tetragonal BaCu₂O₂ (No. 122) / DFT (r2SCAN) / calculated band gap: 1.9 eV
tetragonal lanthanum oxyiodide (LaOI) (No. 129) / r²SCAN+D4 / calculated minimum vertical gap between the valence and conduction bands: 3.78 eV [experiment: band gap 4.82 eV (powder, diffuse reflectance)]
orthorhombic MnO₆Pt₃ (No. 65) / DFT (r2SCAN) / formation energy per atom: -0.9 eV atom⁻¹
trigonal AlO₆WY (No. 149) / DFT (r2SCAN) / mean atomic volume: 12 Å³ per atom
rhombohedral Cs₂F₂Fe₂O₃ (No. 155) / DFT (r2SCAN) / total magnetic moment per atom: 0.0 μ_B/atom
monoclinic CrLi₄Mn₂P₃ (No. 12) / DFT (r2SCAN) / D_calc: 3.15 g/cm³ / E_compound − E_competing phases: 43 meV per atom / cohesive energy of the solid: 3.31 eV atom⁻¹
trigonal EuMgO₈S₂ (No. 147) / r²SCAN+U, with Eu²⁺ and U = 5 eV / r2SCAN+U bandgap with 4f electrons treated as valence: 4.58 eV
orthorhombic IrPSe (No. 61) / HSE06+D3 / total magnetic moment per atom: 0.0 μ_B/atom
tetragonal B₂CsO₆Pa (No. 141), non-spin-polarized / DFT (r2SCAN) / D_calc: 4.45 g/cm³ / cohesive energy of the solid: 6.58 eV atom⁻¹
tetragonal Cu₂FeO₄Sr (No. 131) / r²SCAN+U / formation energy per atom: -1.5 eV atom⁻¹
orthorhombic silver selenide (Ag₂Se) (No. 64) / DFT (r2SCAN) / formation energy per atom: -0.1 eV atom⁻¹ [experiment: Ag2Se (P212121): formation enthalpy -37.67 kJ/mol, or -0.1301 eV/atom]
tetragonal europium(II) sulfate (EuSO₄) (No. 88), gap: HSE06, wavelength: 589, thickness: 500 / r²SCAN+rVV10 / calculated Kane parameter E_p for the transition across the lowest direct bandgap: 0.00 eV
tetragonal rutile vanadium dioxide, double counting: fixed, kelvin: 600 / PBEsol+DMFT at 600 K with a fixed double counting, paramagnetic / PM-state E_gap (DMFT): 0.0 eV / m*/m_band (DMFT): 1.9 / DMFT electronic specific heat coefficient per formula unit: 19.8 mJ/(mol K²) / largest persistent on-site moment along one axis in the paramagnetic DMFT solution: 0.6 Bohr magnetons / largest DMFT instantaneous local moment m_inst along the spin quantisation axis: 1.61 Bohr magnetons [experiment: VO2 (monoclinic M1, P21/c): optical gap 0.6 eV]
triclinic AuCoF₆ (No. 2) / r²SCAN+U / formation energy per atom: -1.6 eV atom⁻¹
trigonal Hf₂La₂N₅Ta₂ (No. 164) / DFT (r2SCAN) / D_calc: 11.51 g/cm³ / E_compound − E_competing phases: 101 meV per atom / cohesive energy of the solid: 6.97 eV atom⁻¹ / DOS(E_F): 0.29 per eV per atom
trigonal FeNi₃S₄ (No. 164) / DFT (r2SCAN) / mean atomic volume: 14 Å³ per atom
TlAs2O6 (P-31m) / DFT (r2SCAN) / D_calc: 6.75 g/cm³ / cohesive energy of the solid: 3.94 eV atom⁻¹ / DOS(E_F): 0.229 per eV per atom
tetragonal Cl₂LaO₂Tl (No. 99) / r²SCAN+rVV10 / valence-band-edge weight projected onto oxygen p orbitals: 74 %
monoclinic B₂Fe₃Zn (No. 12) / DFT (r2SCAN) / D_calc: 7.31 g/cm³ / E_compound − E_competing phases: 42 meV per atom / cohesive energy of the solid: 4.81 eV atom⁻¹ / DOS(E_F): 0.42 per eV per atom
trigonal B₅PS₂Se₂ (No. 156) / DFT (r2SCAN) / mean atomic volume: 15 Å³ per atom
monoclinic Be₂Cl₆Cr (No. 12) / r²SCAN+rVV10 / calculated band gap: 2.0 eV
tetragonal Al₄CePt₄ (No. 139), compare: elements / DFT-PBEsol / PBEsol equilibrium volume: 16.82 Å³ per atom / PBEsol formation energy: -0.988 eV atom⁻¹ / maximum atomic moment m_max at the PBEsol level: 0.00 Bohr magnetons
cubic calcium gallate (CaGa₂O₄) (No. 227) / r²SCAN+U / D_calc: 4.93 g/cm³
YAg3Cl6 (R3) / r²SCAN+rVV10 / D_calc: 4.25 g/cm³ / E_compound − E_competing phases: 20 meV per atom / cohesive energy of the solid: 3.64 eV atom⁻¹
monoclinic lithium cuprate (Li₂CuO₂) (No. 15) / DFT (r2SCAN) / formation energy per atom: -1.4 eV atom⁻¹ [experiment: Li2CuO2 (Immm): formation enthalpy -778.2 kJ/mol (powder, 298 K, oxide melt drop solution calorimetry)]
rhombohedral HfNi₉Ti₂ (No. 166) / DFT-PBE / D_calc: 9.10 g/cm³ / E_compound − E_competing phases: 17 meV per atom / cohesive energy of the solid: 5.47 eV atom⁻¹ / DOS(E_F): 0.27 per eV per atom
NaCl-type cesium hydride / DFT-PBE / calculated band gap: 2.4 eV [experiment: band gap 4.4 eV (at zero pressure)]
ZnCo3Fe8O16 (P1) / r²SCAN+U / formation energy per atom: -1.6 eV atom⁻¹
triclinic Na₂(HSO₄)₂·H₂O (No. 1) / hybrid DFT (HSE06) / calculated band gap: 7.4 eV
Ir2P (Fm-3m) / DFT-PBE / total magnetic moment per atom: 0.0 μ_B/atom
hexagonal Ag₂Na₂Te₃Zn (No. 186) / DFT (r2SCAN) / D_calc: 5.58 g/cm³ / cohesive energy of the solid: 2.60 eV atom⁻¹
AsF5 (P63/mmc) / rev-vdW-DF2 / mean atomic volume: 15 Å³ per atom [experiment: volume 15.42 Å³/atom (diffraction)]